Simulation summary

r2SCAN+rVV10 run on Ba2YInTe5 (space group Cmc21) finished: mean atomic volume = 36.4 Å^3/atom; vs measured: volume = 35.49 Å³/atom (153 K, diffraction)
r2SCAN+rVV10 run on ZnAlAsS (space group Pmn21) finished: mean atomic volume = 21.0 Å^3/atom